Computed values

monoclinic Sr₂Cu₂ZrSe₅ (strontium copper zirconium selenide) [C2/m], -1.5% uniaxial strain parallel to [010] | SevenNet-l3i5 (machine-learned potential) | mean atomic volume 23.8 Å^3/atom
tetragonal BaIn₆Sn₂ intermetallic [P4/mmm] | optPBE-vdW (remark: doubtful) | average DOS within approximately ±0.2 eV of the Fermi level 0.657 states/eV per atom
monoclinic Al₂SSe₂ [Cc], uniaxially strained by +1% along [001], zero transverse strain | GLLB-SC | directionally averaged hole effective mass (harmonic mean) 1.836 m0
Cs2SbF6 [Fm-3m] | r2SCAN (remark: doubtful: a missing or small moment may come from starting with too little spin, or none) | calculated band-gap energy 0.00 eV
Pd2AuCuSn4 [P-3m1], on the lattice of Co2AuCuSn4 | HSE06 | average DOS within approximately ±0.2 eV of the Fermi level 0.261 states/eV per atom
monoclinic SrY₂Se₄ (strontium yttrium selenide) [P2/m] | LDA | directionally averaged hole effective mass (harmonic mean) 0.479 m0
tetragonal TiMnIrRu intermetallic [P4/nmm] | r2SCAN | ρ 11.51 g/cm3 | mean nearest-neighbour distance 2.643 angstrom
orthorhombic ordered In₀.₂₅Al₀.₇₅P [Amm2], +2% biaxial strain in (100), no Poisson relaxation | r2SCAN0 | calculated band-gap energy 2.88 eV
trigonal ZnTlSbBr₆ [P312] | PET-OMAD-S (machine-learned potential) (remark: without LO-TO splitting) | highest Γ-point phonon frequency 177 1/cm
rhombohedral ordered Cd₀.₄Zn₀.₆S₀.₂Te₀.₈ [R3m], [11̄00]–[112̄0] shear strain: +4.5% | PBEsol | ΔE vs. the undeformed cell 3.400 meV per atom | shearing stress (τ) 0.835 GPa
tetragonal Ca₃SbBrCl₂ [P4/mmm] | revTPSS | calculated band-gap energy 1.82 eV
monoclinic ordered LaZnAl₀.₇₅In₀.₂₅ [Pm] | HSE06 | average DOS within approximately ±0.4 eV of the Fermi level 0.442 states/eV per atom
hexagonal VPtAl intermetallic [P6₃/mmc] | MACE-MPA-0 (machine-learned potential) (remark: without LO-TO splitting) | highest Γ-point phonon frequency 301 1/cm
Cd4HgZnTe6 [P3m1], +3% uniaxial strain along [0001] | PET-OMat-S (machine-learned potential) | ΔE vs. the undeformed cell 5.431 meV per atom | σ (uniaxial, tension positive) 1.634 GPa
monoclinic ordered Mg₀.₅Zn₀.₂₅Hg₀.₂₅S₀.₂₅Se₀.₇₅ [Pm] | PBEsol | mean atomic volume 24.9 Å^3/atom
moganite (SiO₂), uniaxially strained by +3% along [100], zero transverse strain | HSE06+BSE | E_b (lowest direct exciton) 1.162 eV | real part of the complex refractive index at 589 nm with excitonic effects 1.591; vs measured: unstrained SiO2 (amorphous): refractive index 1.46 (glass); unstrained SiO2 (α-quartz, P3121): exciton binding energy 0.6 eV (single crystal, approximate, absorption edge minus first exciton peak)
trigonal AlAsSiS [P3m1], +1% biaxial strain in (0001), no Poisson relaxation | rMGGAC | onset of the high-absorption region (α ≥ 10/μm) 3.168 eV | reflectivity at 589 nm 22.34 % | refractive index at 589 nm 2.793 | k at 589 nm 0.000 | refractive index at 193 nm 2.162 | k at 193 nm 1.736
L10 IrTi, -1.6% uniaxial strain parallel to [001] | HSE12s+SOC | mean atomic volume 14.6 Å^3/atom; vs measured: unstrained IrTi (P4/mmm): volume 15.21 Å³/atom (diffraction)
tetragonal Ni₅PbAs (nickel lead arsenide) [P4/mmm] | PBEsol | bulk modulus 173 GPa
orthorhombic ordered Hf₀.₇₅Ti₀.₂₅TaSi [Amm2] | PET-OMat-S (machine-learned potential) | mean atomic volume 17.7 Å^3/atom
rhombohedral Nb₄W₂CoCu intermetallic [R3̄m] | PBEsol | average DOS within approximately ±0.2 eV of the Fermi level 0.805 states/eV per atom | spin polarisation in the vicinity of the Fermi level 19.59 % | modulus of rigidity (Hill average) 70.55 GPa | Young's modulus (Voigt–Reuss–Hill average) 190.9 GPa | c11 318.8 GPa | c12 176.6 GPa
cubic ReO₃ [Pm3̄m] | rSCAN | average DOS within approximately ±0.4 eV of the Fermi level 0.219 states/eV per atom
cubic perovskite MnKCl₃, (111) biaxial strain, ε = -3% | PBEsol | maximum local spin moment 4.125 μB | ΔE vs. the undeformed cell 10.34 meV per atom | mean in-plane stress σ_∥ (positive = tensile) -2.082 GPa; vs measured: unstrained MnKCl3 (α, Pnma): ordered moment 4.6 μB (for Mn)
Lu6MoO12 [R-3], on the lattice of Sc6MoO12 | HSE06 | calculated band-gap energy 3.36 eV